DFT results

compound  symmetry  system  method  remark  result  expt.
In4SbAs3  P-43m  -  PBEsol  doubtful: the k-mesh, or the interpolation on it, may be too coarse  Hill-averaged shear modulus G$_H$ 16.52 GPa; Young's modulus E in the Hill approximation 44.77 GPa; ν (Hill average) 0.355; H$_V$ (empirical estimate) 2.495 GPa; longitudinal acoustic velocity (polycrystalline average) 3.619 km/s; transverse elastic wave velocity in the polycrystal 1.716 km/s  -
VSi$_2$  -  (001) slab, around 10 angstroms thick, outermost vanadium swapped out for hafnium  LDA  -  electron work function 3.48 eV  -
Cu(111) slab  -  10.3-Å-thick slab  PBEsol  -  electron work function 5.01 eV  work function 4.94 eV (fcc, single crystal, (111) face, photoemission)
Sc$_6$Ga$_2$CN$_7$  Cm, monoclinic  small pair separation  PBEsol  doubtful: it includes the strain energy of another functional's geometry  defect–defect interaction energy (negative if attractive) -0.878 eV  -
hcp La(0001) slab  P6$_3$/mmc, hexagonal  9.1-Å-thick slab  PBE  doubtful: the average over energy may be far from the value at the Fermi level itself, and can even change the other way  DOS within ~0.2 eV of E$_F$ 2.493 states/eV per atom  -
Ir2AgCu2Al5  Cm  neutral Al vacancy (next to 2 Ag, 2 Al, 3 Cu and 3 Ir), 30-atom cell, from the pure elements  r2SCAN  doubtful: it includes the strain energy of another functional's geometry  formation energy E$_f$ 2.25 eV  -
InGa$_5$As$_3$Sb$_3$  P3m1, trigonal  Se at the Sb position (site 2 of 3), 1 out of 9  PBEsol  doubtful: it includes the strain energy of another functional's geometry  substitutional energy -0.22 eV  -
GaAlN2  Cm  (010) surface, 7.9 Å film  HSE06@PBE  -  ionization potential 6.62 eV  -
RuIr(11-20) slab  R-3m, rhombohedral  6.7-Å-thick slab  PBEsol  -  surface formation energy 3.39 J/m2  -
Mg2CdZnS4  P3m1  (11-20) surface, 4.0 Å film  RPBE  doubtful: it includes the strain energy of another functional's geometry  surface formation energy 0.36 J/m2  -
MgCdSn2O6  R3  -  r2SCAN+rVV10  doubtful: it includes the strain energy of another functional's geometry  heat of formation -2.10 eV per atom  -
valentinite (Sb$_2$O$_3$)  -  -  HSE06  -  calculated VBM–CBM gap 2.93 eV  band gap 3.32 eV (powder, UV-Vis diffuse reflectance)
InSb  -  (110) slab, around 9 angstroms thick, outermost antimony swapped out for arsenic  HSE06  -  calculated VBM–CBM gap 1.10 eV  -
Ruddlesden–Popper Ba$_3$Zr$_2$O$_7$  -  -  HSE03  -  calculated largest energy gap near the Fermi level 4.439 eV; calculated ε(lowest unoccupied) − ε(highest occupied) 4.439 eV  -
AgGaO$_2$(11-20) slab  P3m1, trigonal  8.0-Å-thick slab  PBE  doubtful: the cells may differ in a second way, such as a distortion that only some of them made, so their differences needn't come from the stated change  mean nearest-neighbour distance 1.949 angstrom; slab thickness between the outermost nuclei 7.494 angstrom; shortest nearest-neighbor distance 1.805 angstrom  -
Fe$_2$W$_2$Ni  Cmmm, orthorhombic  -  PBE  doubtful: it includes the strain energy of another functional's geometry  heat of formation 0.15 eV per atom  -
SrCu$_2$Ge$_2$  I4/mmm, tetragonal  -  MACE-MPA-0 (machine-learned potential)  -  heat of formation -0.37 eV per atom  -
Sb$_2$Se$_2$S  -  nanosheet  HSE03  doubtful  ionization potential 5.86 eV  -
Cu$_4$SnN$_4$  P-43m, cubic  -  PBE  -  DOS within ~0.4 eV of E$_F$ 0.741 states/eV per atom  -
YNbO4  P2/c  -  r2SCAN  -  a 5.107 angstrom; b 5.432 angstrom; c lattice constant 5.313 angstrom; density ρ 5.566 g/cm^3; mean nearest-neighbour distance 1.969 angstrom; lattice angle β of the conventional cell 95.69 deg  YNbO4 (C2/c): density 5.52 g/cm³
LiAlS$_2$(11-20) slab  R3m, rhombohedral  7.6-Å-thick slab  HSE06@PBE  -  ionization potential 6.83 eV  -
HfZrN2  P-6m2  C substituting for N (next to 6 Hf), 16.7% C  PBE  -  a 3.187 angstrom; c lattice constant 16.46 angstrom; average nearest-neighbor distance at the 6-coordinate dopant site 2.272 angstrom; relative change in volume per atom 1.362 %  -
CoNi$_2$B$_3$  Amm2, orthorhombic  neutral B vacancy defect (site 3 of 4), 36-site supercell  PBE  -  DOS within ~0.4 eV of E$_F$ 0.454 states/eV per atom  -
HfZrO$_4$(110) slab  I4$_1$/a, tetragonal  5.4-Å-thick slab  PBEsol  -  surface formation energy 1.77 J/m2  -